ZrTeHBr in R3m | SevenNet-0+D3(BJ) (machine-learned potential) | V/N: 20.1 Å³/atom
RbLi2BiBr3Cl3 in P1 | PET-MAD-S 1.6 (machine-learned potential) | V/N: 32.2 Å³/atom
LiRh2In in Fm-3m | DFT (PBEsol) | V/N: 14.5 Å³/atom
Ti2PtCuIn2 in P-6m2 | DFT-LDA | V/N: 16.2 Å³/atom
ordered CuGaSe0.5Te1.5 in C2, -2.4% biaxial strain in the (001) plane | PET-OMat-S (machine-learned potential) | V/N: 26.1 Å³/atom
VTe2 in P-3m1 | r²SCAN+D3(BJ) | V/N: 25.6 Å³/atom; vs experiment: VTe2 (C2/m): volume = 24.47 Å³/atom (diffraction)
AgHg2InSe2S2 in Cm | optB88-vdW | V/N: 27.6 Å³/atom
Y2AgAuTe in Amm2 | MACE-MPA-0 (machine-learned potential) | V/N: 27.0 Å³/atom